rigid-ion Morse (force field) predicts that NiCr2O4 (Fd-3m) (-0.75% uniaxial strain along [001]) has a V/N of 10 A^3/atom. As measured, unstrained NiCr2O4 (Fd-3m) has a volume of 10.24 Å³/atom (302 K, diffraction). GGA-PBEsol predicts that monoclinic Mn$_2$PCl (Cm, monoclinic) has a computed E$_{gap}$ of 0.0 eV. LAK predicts that tetragonal NbTi$_2$N$_3$ (I4/mmm, tetragonal) (biaxial ε$_∥$ = +1.5%, (001) plane) has a density of states N(E) averaged over approximately E$_F$ ± 0.2 eV of 0.443 states/eV per atom. GFN1-xTB (tight binding) predicts that brookite titania (Pbca, orthorhombic) (uniaxial strain ∥ [001]: -1%) has a V/N of 10 A^3/atom. Measurements on unstrained TiO2 (Pbca) find a volume of 10.72 Å³/atom (diffraction).